DFT results

Compound  Space group  Case  experimental value  Method  Remark  Result
niobium vanadium nitride (NbVN$_2$)  Imm2, no. 44  -  -  DFT (r2SCAN)  -  average volume per atom 9.8 Å3/atom
NaBa2AgBr6  R3  at 2 GPa  -  DFT (r2SCAN)  -  min. optical phonon freq. at Γ (imag. as negative) 14.78 cm⁻¹; ⟨ε$_∞$⟩ 3.510; zero-frequency electronic refractive index (directional average) 1.874; Δn (n$_e$ − n$_o$) -0.049
perovskite bismuth indate  Pna2$_1$, no. 33  +1.5% equibiaxial strain in (010)  unstrained BiInO3 (Pna21): volume = 13.99 Å³/atom (diffraction)  DFT-PBEsol  -  average volume per atom 14.2 Å3/atom
NbAg$_3$SeTe$_3$  R3m, no. 160  -  -  PBEsol+DMFT  -  highest long-lived on-site d-electron moment in the paramagnetic (PM) phase 0.067 μ_B; largest instantaneous d-shell magnetic moment 1.724 μ_B
Zn$_3$Hg$_2$Se$_4$Te  R3m, no. 160  under 2 GPa  -  DFT-PBEsol  without LO-TO splitting  ω$_{max}$(Γ) 236 cm⁻¹
IrAl  Pm  -  -  DFT-PBEsol  -  average volume per atom 14.1 Å3/atom
CoPt$_2$Cu intermetallic  P4/mmm, no. 123  -  -  HSE12s  -  min. optical phonon freq. at Γ (imag. as negative) 73.98 cm⁻¹
Cd$_2$Mg$_2$S$_3$Se  Cm, no. 8  -  -  DFT-PBEsol  -  longitudinal acoustic velocity (polycrystalline average) 4.543 km s⁻¹; v$_t$ (polycrystal) 2.085 km s⁻¹; Debye characteristic temperature from elastic data 241.0 K
GaInCuLiTe$_4$  I-4, no. 82  -  -  hybrid DFT (HSE06)  -  calculated VBM–CBM gap 1.72 eV
YCo$_2$Zn intermetallic  R3m, no. 160  -  -  hybrid DFT (HSE06)  -  calculated VBM–CBM gap 0.00 eV
WRu intermetallic  Cmmm, no. 65  -  -  hybrid DFT (HSE06)  -  average volume per atom 14.6 Å3/atom
Pd$_9$Mg$_2$Cd intermetallic  P-3m1, no. 164  -  -  HISS  -  calculated VBM–CBM gap 0.00 eV